[PBEsol] hexalithium uranate [R-3m], under biaxial strain of +3% in the (0001) plane (remark: without LO-TO splitting): highest optical phonon frequency at Γ = 688 cm^-1
[PET-OMat-S (machine-learned potential)] Ti3Co2Al3 [P-62m] (remark: without LO-TO splitting): highest optical phonon frequency at Γ = 366 cm^-1
[PBEsol] CaAuO2 [Cmmm] (remark: without LO-TO splitting): highest optical phonon frequency at Γ = 512 cm^-1
[PBEsol] Hf3SnO2 [C2/m] (remark: without LO-TO splitting): highest optical phonon frequency at Γ = 508 cm^-1
[PET-OMat-S (machine-learned potential)] Mn2Fe3Al [P4/mmm] (remark: without LO-TO splitting): highest optical phonon frequency at Γ = 356 cm^-1
[PET-OMat-S (machine-learned potential)] RuCu4Ag4 [I4/mmm] (remark: without LO-TO splitting): highest optical phonon frequency at Γ = 200 cm^-1
[PET-OMat-S (machine-learned potential)] Sn3Ge2C7 [P3m1] (remark: without LO-TO splitting): highest optical phonon frequency at Γ = 1086 cm^-1
[SevenNet-0 (machine-learned potential)] GaB2NP2 [P3m1] (remark: without LO-TO splitting): highest optical phonon frequency at Γ = 693 cm^-1
[PBEsol] Pb3STe2 [Immm] (remark: without LO-TO splitting): highest optical phonon frequency at Γ = 169 cm^-1
[MACE-MPA-0 (machine-learned potential)] Ag2HfSSe2 [C2/m] (remark: without LO-TO splitting): highest optical phonon frequency at Γ = 292 cm^-1
[MACE-MPA-0 (machine-learned potential)] PbHfN2O8 [P-3] (remark: without LO-TO splitting): highest optical phonon frequency at Γ = 961 cm^-1
[PBEsol] Ag8CuBi3 [P3m1] (remark: without LO-TO splitting): highest optical phonon frequency at Γ = 210 cm^-1
[MACE-MPA-0 (machine-learned potential)] Sr3Sc2HfO9 [P-3m1] (remark: without LO-TO splitting): highest optical phonon frequency at Γ = 724 cm^-1
[PBEsol] Ni5Al6 [Immm] (remark: without LO-TO splitting): highest optical phonon frequency at Γ = 384 cm^-1
[PET-OMat-S (machine-learned potential)] FeRu7 [Fm-3m] (remark: without LO-TO splitting): highest optical phonon frequency at Γ = 182 cm^-1
[PBEsol] beta-quartz silicon dioxide (remark: without LO-TO splitting): highest optical phonon frequency at Γ = 1175 cm^-1; vs experiment: SiO2 (rutile (stishovite), P42/mnm): highest zone-centre phonon 967 cm⁻¹ (Raman scattering)
[PBEsol] RuCuCo2Al4 [I4/mmm] (remark: without LO-TO splitting): highest optical phonon frequency at Γ = 392 cm^-1
[SevenNet-0 (machine-learned potential)] Co2CuSn [Fm-3m] (remark: without LO-TO splitting): highest optical phonon frequency at Γ = 201 cm^-1
[MACE-MPA-0 (machine-learned potential)] YCuAl4Ge2 [R-3m] (remark: without LO-TO splitting): highest optical phonon frequency at Γ = 279 cm^-1
[HSE06] HfRh4In2Si [P4/mmm] (remark: without LO-TO splitting): highest optical phonon frequency at Γ = 246 cm^-1
[SevenNet-l3i5 (machine-learned potential)] SrTiSb [I4/mmm] (remark: doubtful: it relaxed to a cell whose proportions differ from the given one's by over 8%; without LO-TO splitting): highest optical phonon frequency at Γ = 170 cm^-1
[SevenNet-l3i5 (machine-learned potential)] SnPb3STe3 [P3m1] (remark: without LO-TO splitting): highest optical phonon frequency at Γ = 213 cm^-1
[SevenNet-0 (machine-learned potential)] RbNa3Ga4H4 [Pm] (remark: without LO-TO splitting): highest optical phonon frequency at Γ = 1438 cm^-1
[PET-MAD-S 1.6 (machine-learned potential)] Ga2F3 [C2/m] (remark: without LO-TO splitting): highest optical phonon frequency at Γ = 482 cm^-1